DFT results

- ZrSSe (P3m1): PBEsol on HSE06 bands with spin–orbit coupling orientation-averaged electron mobility at 300 K 30.55 cm² V⁻¹ s⁻¹, mobility of electrons within the basal plane at T = 300 K 38.11 cm² V⁻¹ s⁻¹, electron mobility (∥ c, 300 K) 15.44 cm² V⁻¹ s⁻¹, hole mobility at 300 K averaged over x, y and z 68.97 cm² V⁻¹ s⁻¹, 300 K ab-plane hole mobility μ$_h$ 89.12 cm² V⁻¹ s⁻¹, 300 K hole mobility along the crystallographic c axis 28.68 cm² V⁻¹ s⁻¹
- AgAlSiSe$_4$ (I$\bar{4}$): PBEsol on HSE06 bands with spin–orbit coupling orientation-averaged electron mobility at 300 K 322.7 cm² V⁻¹ s⁻¹, mobility of electrons within the basal plane at T = 300 K 352.2 cm² V⁻¹ s⁻¹, electron mobility (∥ c, 300 K) 263.6 cm² V⁻¹ s⁻¹
- InS (R$\bar{3}$m): PBEsol on HSE06 bands with spin–orbit coupling (remark: doubtful) orientation-averaged electron mobility at 300 K 586.1 cm² V⁻¹ s⁻¹, mobility of electrons within the basal plane at T = 300 K 519.9 cm² V⁻¹ s⁻¹, electron mobility (∥ c, 300 K) 718.5 cm² V⁻¹ s⁻¹, hole mobility at 300 K averaged over x, y and z 74.84 cm² V⁻¹ s⁻¹, 300 K ab-plane hole mobility μ$_h$ 22.37 cm² V⁻¹ s⁻¹, 300 K hole mobility along the crystallographic c axis 179.8 cm² V⁻¹ s⁻¹; vs lab value: InS (Pnnm): electron mobility 50 cm²/(V s) (single crystal, 295 K, Hall mobility, Hall effect); InS (orthorhombic, Pnnm): electron mobility 50 cm²/(V s)
- NaBeAs (P$\bar{6}$m2): PBEsol on HSE06 bands with spin–orbit coupling orientation-averaged electron mobility at 300 K 70.98 cm² V⁻¹ s⁻¹, mobility of electrons within the basal plane at T = 300 K 78.29 cm² V⁻¹ s⁻¹, electron mobility (∥ c, 300 K) 56.36 cm² V⁻¹ s⁻¹, hole mobility at 300 K averaged over x, y and z 73.22 cm² V⁻¹ s⁻¹, 300 K ab-plane hole mobility μ$_h$ 67.58 cm² V⁻¹ s⁻¹, 300 K hole mobility along the crystallographic c axis 84.50 cm² V⁻¹ s⁻¹
- KBiS$_2$ (P$\bar{3}$m1): PBEsol on HSE06 bands with spin–orbit coupling orientation-averaged electron mobility at 300 K 68.94 cm² V⁻¹ s⁻¹, mobility of electrons within the basal plane at T = 300 K 90.24 cm² V⁻¹ s⁻¹, electron mobility (∥ c, 300 K) 26.35 cm² V⁻¹ s⁻¹
- Ca$_3$S$_2$Te (P$\bar{3}$m1): PBEsol on HSE06 bands with spin–orbit coupling orientation-averaged electron mobility at 300 K 73.64 cm² V⁻¹ s⁻¹, mobility of electrons within the basal plane at T = 300 K 74.84 cm² V⁻¹ s⁻¹, electron mobility (∥ c, 300 K) 71.24 cm² V⁻¹ s⁻¹, hole mobility at 300 K averaged over x, y and z 33.03 cm² V⁻¹ s⁻¹, 300 K ab-plane hole mobility μ$_h$ 46.74 cm² V⁻¹ s⁻¹, 300 K hole mobility along the crystallographic c axis 5.603 cm² V⁻¹ s⁻¹
- rock-salt MgSe (Fm$\bar{3}$m), -3% biaxial strain in the (001) plane: PBEsol on HSE06 bands with spin–orbit coupling orientation-averaged electron mobility at 300 K 136.8 cm² V⁻¹ s⁻¹, electron mobility at 300 K averaged over directions in the strained plane 138.6 cm² V⁻¹ s⁻¹, 300 K electron mobility, perpendicular to the plane of strain 133.4 cm² V⁻¹ s⁻¹, hole mobility at 300 K averaged over x, y and z 49.21 cm² V⁻¹ s⁻¹, hole mobility at 300 K averaged over directions in the strained plane 40.26 cm² V⁻¹ s⁻¹, mobility of holes along the normal to the strained plane at T = 300 K 67.13 cm² V⁻¹ s⁻¹
- ZnGeN$_2$ (R$\bar{3}$m), +1% biaxial strain in the (10-10) plane: PBEsol on HSE06 bands with spin–orbit coupling (remark: doubtful) orientation-averaged electron mobility at 300 K 191.9 cm² V⁻¹ s⁻¹, electron mobility at 300 K averaged over directions in the strained plane 203.7 cm² V⁻¹ s⁻¹, 300 K electron mobility, perpendicular to the plane of strain 168.4 cm² V⁻¹ s⁻¹; vs lab value: ZnGeN2 (alloy, P63mc): electron mobility 17 cm²/(V s) (film, 295 K, Hall mobility, Hall effect)
- wurtzite ZnTe (P6$_3$mc), at 1 GPa: PBEsol on HSE06 bands with spin–orbit coupling orientation-averaged electron mobility at 300 K 1235 cm² V⁻¹ s⁻¹, mobility of electrons within the basal plane at T = 300 K 1157 cm² V⁻¹ s⁻¹, electron mobility (∥ c, 300 K) 1391 cm² V⁻¹ s⁻¹, hole mobility at 300 K averaged over x, y and z 172.1 cm² V⁻¹ s⁻¹, 300 K ab-plane hole mobility μ$_h$ 207.4 cm² V⁻¹ s⁻¹, 300 K hole mobility along the crystallographic c axis 101.4 cm² V⁻¹ s⁻¹; vs lab value: ZnTe (F-43m): hole mobility 0.01 m²/(V s), or 100 cm²/(V s) (300 K, p-type); ZnTe (F-43m) at ambient pressure: hole mobility 100 cm²/(V s) (298 K); ZnTe (sphalerite, F-43m) at ambient pressure: electron mobility 340 cm²/(V s) (298 K); ZnTe (zincblende, F-43m) at ambient pressure: electron mobility 330 cm²/(V s)
- ordered Ga$_{0.25}$Al$_{0.75}$N (Cm), -0.5% biaxial strain in the (001) plane: PBEsol on HSE06 bands with spin–orbit coupling orientation-averaged electron mobility at 300 K 868.7 cm² V⁻¹ s⁻¹, electron mobility at 300 K averaged over directions in the strained plane 834.9 cm² V⁻¹ s⁻¹, 300 K electron mobility, perpendicular to the plane of strain 936.2 cm² V⁻¹ s⁻¹, hole mobility at 300 K averaged over x, y and z 58.95 cm² V⁻¹ s⁻¹, hole mobility at 300 K averaged over directions in the strained plane 65.44 cm² V⁻¹ s⁻¹, mobility of holes along the normal to the strained plane at T = 300 K 45.97 cm² V⁻¹ s⁻¹; vs lab value: Ga0.25Al0.75N (alloy, P63mc): electron mobility 26 cm²/(V s) (film, doped, 5.6e+18 carriers per cm³, 295 K, Hall mobility, Hall effect)
- SiSSe (Cmmm): PBEsol on HSE06 bands with spin–orbit coupling orientation-averaged electron mobility at 300 K 152.9 cm² V⁻¹ s⁻¹
- Sc2InAlN4 (Cmmm): PBEsol on HSE06 bands with spin–orbit coupling orientation-averaged electron mobility at 300 K 306.3 cm² V⁻¹ s⁻¹, electron mobility at 300 K averaged over directions in the strained plane 234.7 cm² V⁻¹ s⁻¹, 300 K electron mobility, perpendicular to the plane of strain 449.4 cm² V⁻¹ s⁻¹
- GaBP2 (P-4m2), -1.6% uniaxial strain along [100]: PBEsol on HSE06 bands with spin–orbit coupling orientation-averaged electron mobility at 300 K 1362 cm² V⁻¹ s⁻¹, electron mobility μ$_e$ at 300 K averaged over directions normal to the stress axis 1505 cm² V⁻¹ s⁻¹
- InGaZnO$_4$ (R3m), at 16 GPa: PBEsol on HSE06 bands with spin–orbit coupling orientation-averaged electron mobility at 300 K 299.9 cm² V⁻¹ s⁻¹, mobility of electrons within the basal plane at T = 300 K 318.6 cm² V⁻¹ s⁻¹, electron mobility (∥ c, 300 K) 262.5 cm² V⁻¹ s⁻¹; vs lab value: InGaZnO4 (amorphous): electron mobility 20.8 cm²/(V s) (7.7e+19 carriers per cm³, 298 K, Hall mobility, n-type, nominal target composition, film Zn content differs, van der Pauw), electron mobility 19 cm²/(V s) (Hall mobility, high-quality film, annealed at 400 C), electron mobility 10 cm²/(V s) (298 K, film deposited at room temperature)
- ordered Mg$_{0.75}$Zn$_{0.25}$O (C2/m): PBEsol on HSE06 bands with spin–orbit coupling orientation-averaged electron mobility at 300 K 235.2 cm² V⁻¹ s⁻¹, electron mobility at 300 K averaged over directions in the strained plane 240.4 cm² V⁻¹ s⁻¹, 300 K electron mobility, perpendicular to the plane of strain 224.8 cm² V⁻¹ s⁻¹
- chalcopyrite BeSiN$_2$ (I$\bar{4}$2d), +1.5% biaxial strain in the (100) plane: PBEsol on HSE06 bands with spin–orbit coupling (remark: doubtful) orientation-averaged electron mobility at 300 K 1089 cm² V⁻¹ s⁻¹, electron mobility at 300 K averaged over directions in the strained plane 1315 cm² V⁻¹ s⁻¹
- Al$_2$O$_3$ (R3m), -1.2% biaxial strain in the (10-10) plane: PBEsol on HSE06 bands with spin–orbit coupling orientation-averaged electron mobility at 300 K 231.1 cm² V⁻¹ s⁻¹, electron mobility at 300 K averaged over directions in the strained plane 227.6 cm² V⁻¹ s⁻¹, 300 K electron mobility, perpendicular to the plane of strain 238.2 cm² V⁻¹ s⁻¹; vs lab value: unstrained Al2O3 (trigonal, R-3c): electron mobility 3 cm²/(V s)
- 3R-AgAlO$_2$, +0.5% biaxial strain in the (0001) plane: PBEsol on HSE06 bands with spin–orbit coupling orientation-averaged electron mobility at 300 K 106.9 cm² V⁻¹ s⁻¹, electron mobility at 300 K averaged over directions in the strained plane 65.19 cm² V⁻¹ s⁻¹, 300 K electron mobility, perpendicular to the plane of strain 190.4 cm² V⁻¹ s⁻¹, hole mobility at 300 K averaged over x, y and z 15.12 cm² V⁻¹ s⁻¹, hole mobility at 300 K averaged over directions in the strained plane 15.37 cm² V⁻¹ s⁻¹, mobility of holes along the normal to the strained plane at T = 300 K 14.63 cm² V⁻¹ s⁻¹
- AlN (F-43m), -1% biaxial strain in the (001) plane: PBEsol on HSE06 bands with spin–orbit coupling orientation-averaged electron mobility at 300 K 673.7 cm² V⁻¹ s⁻¹, electron mobility at 300 K averaged over directions in the strained plane 634.3 cm² V⁻¹ s⁻¹, 300 K electron mobility, perpendicular to the plane of strain 752.5 cm² V⁻¹ s⁻¹, hole mobility at 300 K averaged over x, y and z 35.19 cm² V⁻¹ s⁻¹, hole mobility at 300 K averaged over directions in the strained plane 39.28 cm² V⁻¹ s⁻¹, mobility of holes along the normal to the strained plane at T = 300 K 27.00 cm² V⁻¹ s⁻¹; vs lab value: unstrained AlN (P63mc): electron mobility 426 cm²/(V s); unstrained AlN (wurtzite, P63mc): hole mobility 14 cm²/(V s) (highest value)
- zinc-blende CdTe (F-43m), +2% biaxial strain in the (111) plane: PBEsol on HSE06 bands with spin–orbit coupling orientation-averaged electron mobility at 300 K 1146 cm² V⁻¹ s⁻¹, electron mobility at 300 K averaged over directions in the strained plane 1147 cm² V⁻¹ s⁻¹, 300 K electron mobility, perpendicular to the plane of strain 1144 cm² V⁻¹ s⁻¹, hole mobility at 300 K averaged over x, y and z 122.5 cm² V⁻¹ s⁻¹, hole mobility at 300 K averaged over directions in the strained plane 79.19 cm² V⁻¹ s⁻¹, mobility of holes along the normal to the strained plane at T = 300 K 209.3 cm² V⁻¹ s⁻¹; vs lab value: unstrained CdTe (F-43m): hole mobility 100 cm²/(V s) (maximum value); unstrained CdTe (zincblende, F-43m): electron mobility 1050 cm²/(V s) (300 K, high purity)
- Ca$_4$P$_2$O (I4/mmm): PBEsol on HSE06 bands with spin–orbit coupling orientation-averaged electron mobility at 300 K 88.76 cm² V⁻¹ s⁻¹, mobility of electrons within the basal plane at T = 300 K 110.4 cm² V⁻¹ s⁻¹, electron mobility (∥ c, 300 K) 45.45 cm² V⁻¹ s⁻¹
- AlBN2 (P-4m2), at 5 GPa: PBEsol on HSE06 bands with spin–orbit coupling orientation-averaged electron mobility at 300 K 704.9 cm² V⁻¹ s⁻¹, mobility of electrons within the basal plane at T = 300 K 825.2 cm² V⁻¹ s⁻¹, electron mobility (∥ c, 300 K) 464.3 cm² V⁻¹ s⁻¹, hole mobility at 300 K averaged over x, y and z 96.64 cm² V⁻¹ s⁻¹, 300 K ab-plane hole mobility μ$_h$ 109.8 cm² V⁻¹ s⁻¹, 300 K hole mobility along the crystallographic c axis 70.23 cm² V⁻¹ s⁻¹
- 1T-SnSSe, +1% uniaxial strain along [11-20]: PBEsol on HSE06 bands with spin–orbit coupling orientation-averaged electron mobility at 300 K 89.65 cm² V⁻¹ s⁻¹, electron mobility μ$_e$ in the loading direction at T = 300 K 132.7 cm² V⁻¹ s⁻¹, electron mobility μ$_e$ at 300 K averaged over directions normal to the stress axis 68.12 cm² V⁻¹ s⁻¹, hole mobility at 300 K averaged over x, y and z 20.36 cm² V⁻¹ s⁻¹, μ$_p$ (∥ stress, 300 K) 21.89 cm² V⁻¹ s⁻¹, mean transverse hole mobility μ$_h$ (⊥ loading axis, T = 300 K) 19.60 cm² V⁻¹ s⁻¹
- NaCa$_2$SbO (P4/mmm): PBEsol on HSE06 bands with spin–orbit coupling orientation-averaged electron mobility at 300 K 194.5 cm² V⁻¹ s⁻¹, mobility of electrons within the basal plane at T = 300 K 124.2 cm² V⁻¹ s⁻¹, electron mobility (∥ c, 300 K) 335.2 cm² V⁻¹ s⁻¹, hole mobility at 300 K averaged over x, y and z 154.9 cm² V⁻¹ s⁻¹, 300 K ab-plane hole mobility μ$_h$ 94.42 cm² V⁻¹ s⁻¹, 300 K hole mobility along the crystallographic c axis 276.0 cm² V⁻¹ s⁻¹